Simulation summary

crystal, space group, method, remark, mean atomic volume [Å^3/atom], experimental value
trigonal Ge2Bi2S5, "P-3m1, #164", r²SCAN+rVV10, -, 23.2, -
Si2Te3, P-31m, rev-vdW-DF2, -, 28.2, -
tetragonal Ru3HfSc2, "P4/mmm, #123", r2SCAN, -, 16.5, -
orthorhombic CuCaO2, "Cmmm, #65", r2SCAN, -, 11.6, -
monoclinic Ta2Ag2Se5S, "Cm, #8", PET-OMAD-S (machine-learned potential), -, 20.1, -
monoclinic Zn2Hg2S3Se, "Cm, #8", r2SCAN, -, 23.4, -
monoclinic SnPb4SSe4, "C2/m, #12", r2SCAN, -, 28.5, -
RaF2, Fm-3m, r²SCAN+SOC, -, 21.7, volume 21.65 Å³/atom (diffraction)
W2Pt4Ni3, C2/m, r2SCAN, -, 13.7, -
body-centered cubic lithium, -, WC, -, 20.3, "volume 21.05 Å³/atom (20 K, diffraction)"
monoclinic Al4In4N2As5P, "Cm, #8", r2SCAN, -, 21.5, -
double perovskite calcium magnesium tungstate, -, r²SCAN+D3(BJ)-ATM, -, 11.5, "volume 11.60 Å³/atom (293 K, diffraction)"
rhombohedral Ga3AlAu3CuZr4, "R3m, #160", PBEsol, -, 19.5, -
orthorhombic CdBeSe2, "Pmn21, #31", PET-MAD-S 1.6 (machine-learned potential), -, 22.2, -
monoclinic HgSn2SeTe2, "C2, #5", PBEsol, -, 28.1, -
KPrS2, R-3m, r2SCAN, doubtful: the cell isn't fully relaxed, 28.0, "volume 27.77 Å³/atom (302 K, diffraction)"
In2Sb2Te5S, Cm, LDA, -, 29.5, -
monoclinic Co2Lu4Mg3, "P2/m, #10", PET-OMat-S (machine-learned potential), -, 22.6, -
Sc4Nb4Bi3As, Amm2, PBEsol, -, 20.7, -
AgSn2Se3, Immm, PET-OMat-S (machine-learned potential), -, 25.1, -
Mg2HfO4, C2/m, HSE06, -, 12.8, -
orthorhombic Co4Nb3Ge4, "Immm, #71", SevenNet-0 (machine-learned potential), -, 14.2, -
monoclinic WMoSrS6, "C2, #5", PBEsol, -, 22.9, -
triclinic Ba4Si2Te5S3, "P1, #1", PET-OMat-S (machine-learned potential), -, 36.5, -